Computed values

1T-CrTe2 (space group No. 164) | r²SCAN+D4 | E_exfol: 25.1 meV/Å² | exfoliation energy per unit area without the van der Waals term: 11.5 meV/Å²
beta-BaZn2As2, start: HSE06 | GW (G₀W₀@HSE06) | theoretical bandgap: 0.6 eV [expt.: band gap = 0.23 eV (tetragonal ThCr2Si2-type (beta), ceramic, four-probe dc conductivity)]
Ag15InAl16Se24S8 (space group No. 1) | r²SCANh | D_calc: 4.70 g cm⁻³ | formation energy with respect to competing phases: 25 meV/atom
InAl2BO6(121) slab (space group No. 62) | r²SCAN | surface energy σ: 1.5 J/m2
LiAlP2Se6 (space group No. 163) | r²SCAN | modulus of rigidity (G): 14 GPa | Young's modulus of elasticity: 33 GPa
Ba16V7MoF48 (space group No. 2) | r²SCAN+U | E_form: -3.7 eV per atom
MgNi2O4 (space group No. 74) | r²SCANh | E_form: -1.7 eV per atom
MoSi2-type FeAl2(001) slab, slab: large | RPBE | DFT-RPBE adsorption energy E_ads of H: -0.52 eV